Calculated properties

At the GFN1-xTB (tight binding) level, HfZr$_3$S$_2$Se$_6$ (Pm, #6) ([010] axis strained uniaxially by +1.5%) (remark: doubtful: it relaxed to a cell whose proportions differ from the given one's by over 8%) shows a volume per atom of 24.2 A^3/atom.

At the PBEsol level, Ru$_4$RhCo$_3$ (Pmm2, #25) shows a volume per atom of 12.2 A^3/atom.

Experiment gives AgGaS2 (I-42d) a volume of 21.15 Å³/atom (diffraction). At the PBEsol level, chalcopyrite AgGaS2 (I-42d) (started as Cc) shows a volume per atom of 20.9 A^3/atom.

According to r²SCAN, TaTiN (P4/nmm, #129) (biaxial ε$_∥$ = -1%, (100) plane) has a volume per atom of 12.4 A^3/atom.